FeMoO4Cl (P4/nmm): theory against experiment

### Volume
| source | value | notes |
|---|---|---|
| expt. | 16.24 Å³/atom | diffraction |
| r²SCAN+U+rVV10 | 16.15 Å³/atom | calculated |
| DFT (PBE) | 18.73 Å³/atom | calculated |
| r²SCAN+rVV10 | 16.15 Å³/atom | calculated |
| r²SCAN+U | 16.96 Å³/atom | calculated |
| rVV10 | 17.24 Å³/atom | calculated |
| DFT (r2SCAN) | 16.9 Å³/atom | calculated |

### Néel temperature
| source | value | notes |
|---|---|---|
| expt. | 70 K | tetragonal layered, approximate, neutron powder diffraction |
| expt. | 69.2 K | tetragonal layered, 3D ordering, Mössbauer spectroscopy |
| r²SCAN+U | 46 K | calculated |

### Lattice constant c
| source | value | notes |
|---|---|---|
| expt. | 5.089 Å | diffraction |
| rVV10 | 5.34 Å | calculated |

### Lattice constant a
| source | value | notes |
|---|---|---|
| expt. | 6.685 Å | diffraction |
| rVV10 | 6.723 Å | calculated |